{"compound": "KNO", "space_group": "P1̄, triclinic", "method": "r2SCANh", "total magnetic moment per atom [Bohr magnetons per atom]": 0.00}
{"compound": "LiScSi", "space_group": "F4̄3m, cubic", "method": "r2SCAN+rVV10", "E_compound − E_competing phases [meV atom⁻¹]": 176}
{"compound": "C14 CeOs2", "space_group": "P63/mmc", "method": "PBE", "theoretical density [g/cm³]": 15.60, "E_compound − E_competing phases [meV atom⁻¹]": -104, "atomisation energy per atom [eV/atom]": 7.29, "density of states at the Fermi energy [per eV per atom]": 1.21}
{"compound": "Y₃C₂Cl", "space_group": "P3̄m1, trigonal", "method": "r2SCAN", "theoretical density [g/cm³]": 4.79, "atomisation energy per atom [eV/atom]": 5.91}
{"compound": "Tm2O3", "space_group": "C2/m", "method": "HSE06", "theoretical density [g/cm³]": 9.91, "E_compound − E_competing phases [meV atom⁻¹]": 51, "experiment": "Tm2O3 (Ia-3): density 8.9 g/cm³"}
{"compound": "CuBe₃GaTe₅", "space_group": "P1, triclinic", "method": "r2SCAN", "V/N [Å³/atom]": 24.4}
{"compound": "Ag₃Au₂In₅Se₁₀", "space_group": "P1, triclinic", "method": "HSE06", "theoretical direct band gap [eV]": 1.46}
{"compound": "La₂AlRhO₆", "space_group": "P2₁/c, monoclinic", "method": "HSE06", "theoretical energy band gap [eV]": 3.53}
{"compound": "LiBN2H6", "space_group": "P1", "method": "HSE06", "theoretical direct band gap [eV]": 6.28, "theoretical density [g/cm³]": 0.99}
{"compound": "Pt₂SeS₄", "space_group": "Cmcm, orthorhombic", "method": "r2SCAN+rVV10", "V/N [Å³/atom]": 20.0}
{"compound": "RbBaAlF₆", "space_group": "P6₃mc, hexagonal", "method": "HSE06", "theoretical energy band gap [eV]": 10.09}
{"compound": "GdFe₂Co₄Si₂", "space_group": "P4/mmm, tetragonal", "method": "r2SCAN", "total magnetic moment per atom [Bohr magnetons per atom]": 0.47}
{"compound": "NdMnNiGe₂", "space_group": "Cccm, orthorhombic", "method": "r2SCAN", "V/N [Å³/atom]": 17.7}
{"compound": "LiTi4MnBi2", "space_group": "I4/mcm", "method": "r2SCAN", "remark": "the magnetic order is undecided", "total magnetic moment per atom [Bohr magnetons per atom]": 0.00}
{"compound": "Ta2MnB2", "space_group": "P4/mbm", "method": "r2SCAN", "enthalpy of formation [eV/atom]": -0.70}
{"compound": "B1 NaBr", "method": "PBE", "total magnetic moment per atom [Bohr magnetons per atom]": 0.00}
{"compound": "CdSb₆S₈I₄", "space_group": "P1̄, triclinic", "method": "r2SCAN+rVV10", "theoretical density [g/cm³]": 4.89, "E_compound − E_competing phases [meV atom⁻¹]": 0, "atomisation energy per atom [eV/atom]": 2.96, "experiment": "CdSb6S8I4 (triclinic): density 4.86 g/cm³ (calculated from X-ray cell)"}
{"compound": "Cs₂Li₃I₅", "space_group": "Immm, orthorhombic", "method": "r2SCAN+rVV10", "theoretical density [g/cm³]": 3.89, "E_compound − E_competing phases [meV atom⁻¹]": 74, "atomisation energy per atom [eV/atom]": 2.84}
{"compound": "Li₂WO₄-IV", "method": "r2SCAN", "O Bader charge [e]": -1.22}
{"compound": "Cs₂ZnSnS₄", "space_group": "C2, monoclinic", "method": "r2SCAN+rVV10", "total magnetic moment per atom [Bohr magnetons per atom]": 0.00}
{"compound": "AcTe2S", "space_group": "Cmcm", "method": "r2SCAN+rVV10", "V/N [Å³/atom]": 30.4}
{"compound": "Sr₃Al₂Te₂O₁₂", "space_group": "P4̄m2, tetragonal", "method": "r2SCAN", "total magnetic moment per atom [Bohr magnetons per atom]": 0.00}
{"compound": "Fe₅F₁₄", "space_group": "Cmmm, orthorhombic", "system": "element: Fe", "method": "r2SCAN+U+V (U and V by linear response)", "largest atomic magnetic moment from r²SCAN+U+V [Bohr magnetons]": 4.09}
{"compound": "Na3W2Mo2O13", "space_group": "I4/mmm", "method": "r2SCAN", "enthalpy of formation [eV/atom]": -2.21}
{"compound": "Y₃CHSe₂", "space_group": "R3m, rhombohedral", "method": "r2SCAN", "enthalpy of formation [eV/atom]": -1.51}
{"compound": "tetragonal CaTiO₃ perovskite", "method": "HSE06", "theoretical direct band gap [eV]": 3.87, "experiment": "CaTiO3 (orthorhombic perovskite, Pnma): smallest direct gap 3.5 eV (Gamma-Gamma, approximate)"}
{"compound": "CsAuF₄", "space_group": "Pm3̄m, cubic", "method": "r2SCAN", "enthalpy of formation [eV/atom]": -1.92}
{"compound": "Ta₂NiB₆", "space_group": "P6mm, hexagonal", "method": "r2SCAN", "total magnetic moment per atom [Bohr magnetons per atom]": 0.00}
{"compound": "RbTlSbF₅", "space_group": "Cm, monoclinic", "method": "r2SCAN+rVV10", "V/N [Å³/atom]": 17.8}
{"compound": "Hg₂MoSe₂", "space_group": "P3m1, trigonal", "method": "HSEsol", "V/N [Å³/atom]": 22.6}
{"compound": "KAlH4", "space_group": "P4/nbm", "method": "HSE06", "V/N [Å³/atom]": 15.7, "experiment": "KAlH4 (I41/a): volume 15.62 Å³/atom (diffraction)"}
{"compound": "Sc4Fe2AlSi3", "space_group": "Cm", "method": "r2SCAN", "V/N [Å³/atom]": 17.0}